Simulation summary

Sn4GeS2Se8 (P3m1, No. 156) | rev-vdW-DF2 | volume per atom 24.8 A^3/atom
MoSnN2 (R-3m), at 7.5 GPa | AM05 | volume per atom 11.9 A^3/atom
ZrCaO3 (P3m1, No. 156), +2% equibiaxial strain in (0001) | DFT-LDA | volume per atom 12.2 A^3/atom; vs observed: unstrained ZrCaO3 (Pm-3m): volume 12.99 Å³/atom (diffraction)
MoW2S6 (P3m1, No. 156), +1.5% equibiaxial strain in (0001) | r2SCAN+D3(BJ) | volume per atom 18.3 A^3/atom
Na2NiO2 (Immm) | vdW-DF-cx | volume per atom 12.5 A^3/atom; vs observed: Na2NiO2 (Cmc21): volume 11.84 Å³/atom (diffraction)
clinopyroxene FeCaSi2O6, +2% equibiaxial strain in (100) | PET-OMat-S (machine-learned potential) | volume per atom 12.1 A^3/atom; vs observed: unstrained FeCaSi2O6 (C2/c): volume 11.27 Å³/atom (diffraction)
VCuBaF7 (C2, No. 5) | PBE+U | volume per atom 13.9 A^3/atom
Cd3Na2Te4 (P-43m, No. 215) | AM05 | volume per atom 33.7 A^3/atom
Pd5NiGe3 (Amm2), -0.8% biaxial strain in the (001) plane | GGA-PBEsol | volume per atom 14.2 A^3/atom
Sc3InAlN5 (R3m), -1% uniaxial strain along [1-100] | PET-OMat-S (machine-learned potential) | volume per atom 11.2 A^3/atom
K2NiF4-type SnBa2O4, -1.5% equibiaxial strain in (110) | rigid-ion Morse (force field) | volume per atom 16.0 A^3/atom; vs observed: unstrained SnBa2O4 (I4/mmm): volume 16.17 Å³/atom (diffraction)
Hf4S5TeSe2 (Cm) | r²SCAN | volume per atom 25.1 A^3/atom
Rb3Ge3Br2ClI6 (Cm) | MACE-MPA-0+D3(BJ) (machine-learned potential) | volume per atom 39.0 A^3/atom
Re2Mo2SeTe7 (Pm) | r2SCAN+rVV10 | volume per atom 25.2 A^3/atom
Sr2TiSnO6 (Pmm2) | GGA-PBE | volume per atom 13.2 A^3/atom
ZnCd2Te3 (I-4m2, No. 119) | r²SCAN | volume per atom 32.6 A^3/atom
Sb2O3 (Pccn, No. 56), +0.5% equibiaxial strain in (010) | GGA-PBEsol | volume per atom 16.6 A^3/atom; vs observed: unstrained Sb2O3 (Pccn): volume 16.56 Å³/atom (diffraction)
In3Au (Fm-3m) | PET-OMat-S (machine-learned potential) | volume per atom 25.1 A^3/atom
GaInAs2 (P3m1, No. 156), -0.5% equibiaxial strain in (0001) | GGA-PBE | volume per atom 26.5 A^3/atom
Hf2SnSiO8 (Immm, No. 71) | MACE-MPA-0 (machine-learned potential) | volume per atom 11.4 A^3/atom
TiZrBa2O6 (P4/mmm, No. 123), at 16 GPa | rigid-ion Morse (force field) | volume per atom 12.7 A^3/atom
V3Te4 (P6_3/m, No. 176) | GGA-PBEsol | volume per atom 22.3 A^3/atom; vs observed: V3Te4 (C2/m): volume 22.29 Å³/atom (diffraction)
GaIn3Se4 (Cm, No. 8), uniaxial strain ε = +1.2% along [010] | r2SCAN+D3(BJ)-ATM | volume per atom 28.6 A^3/atom
IrRhO4 (Cmmm, No. 65), +1% equibiaxial strain in (100) | GGA-PBE | volume per atom 11.0 A^3/atom